Computed values

Compound, Symmetry, Case, Theory, Remark, Net magnetic moment [μB/atom], lab value
TiPtTe4, P2/m, -, DFT (PBE), -, 0.00, -
Sr2GeCrO6, #164, -, r²SCAN+rVV10, -, 0.20, -
Nd-Ga compound NdGa3, #221, (001) in-plane biaxial strain of -0.8%, PBEsol+U, -, 0.00, -
WVSe2Te2, P-6m2, spins alternating (0001) planes, rev-vdW-DF2, -, 0.00, -
CuAl2-type chromium diantimonide, -, spins antiparallel between neighbouring (100) planes, MS2, -, 0.00, CrSb2 (I4/mcm): saturation moment per atom 0.4 μB (saturation moment)
CoVS2Br2, -, "2D slab, +0.75% in-plane biaxial strain", HSEsol, -, 0.33, -
lutetium cobalt manganese silicide (LuCoMnSi2), #119, same cell size and shape as PrCoMnSi2, LAK, -, 0.72, -
IrCo2, P-3m1, at 20 GPa, DFT (PBEsol), not the ground state, 0.98, -
AlVAs2I2, #8, -, SCAN, -, 0.17, -
hcp thulium, #194, -, r2SCAN meta-GGA, -, 1.16, saturation moment per atom 7.12 μB (observed saturation moment)
TiCoAl2, P3m1, -, BLYP, -, 0.14, -
L12 Pd3Fe, -, -, DFT (PBE), -, 1.08, saturation moment per atom 1.09 μB (experimental moment per formula unit)
CrPdOSe, Pm, -1.5% uniaxial strain along [100], DFT-LDA, -, 0.00, -
hafnium niobium titanium oxide (HfNbTi2O8), #89, -, DFT-LDA, -, 0.08, -
double perovskite barium ferromolybdate, -, "+1.5% strain along [111], no Poisson relaxation", LDA+U, -, 0.40, "unstrained Ba2FeMoO6 (Fm-3m): saturation moment per atom 0.36 μB (powder, SQUID magnetometry)"
barium titanium hafnium oxide (BaTi2HfO6), #155, 6 GPa, rSCAN, -, 0.18, -